{"compound": "Cd4MgO5", "space_group": "I-4", "system": "ε_[001] = -1.5%, uniaxial", "method": "PBEsol0+SOC", "calculated bandgap [eV]": 2.24}
{"compound": "Ti2NiAu", "space_group": "P4mm", "system": "-2.4% biaxial strain in the (100) plane", "method": "SCAN+rVV10", "DOS near EF (about ±0.2 eV) [states/eV per atom]": 0.791, "mean Fermi velocity ⟨vF⟩ [10⁵ m/s]": 2.825}
{"compound": "4H-SZn", "method": "r²SCAN", "volume [Å^3/atom]": 19.6, "lab value": "volume 19.81 Å³/atom (4-layer polytype, diffraction)"}
{"compound": "Al4CuPdSc2", "space_group": "Amm2", "method": "HSE06", "calculated bandgap [eV]": 0.00}